First-principles data

Q: What does r2SCAN give for BaGeTeO6 (P312)?
A: The static dielectric constant ε0 is 10.

Q: What does r2SCAN give for GaLa3O6 (Cmc2_1)?
A: The static dielectric constant ε0 is 17.

Experimentally, WCaO4 (I41/a) has a static permittivity of 10.7 (powder, microwave permittivity measurement).
Task: estimate the r2SCAN+U result for scheelite-type WCaO4.
Answer: static dielectric constant ε0 10

Q: What does r2SCAN give for ZnIn2GeO6 (R3)?
A: The static dielectric constant ε0 is 15.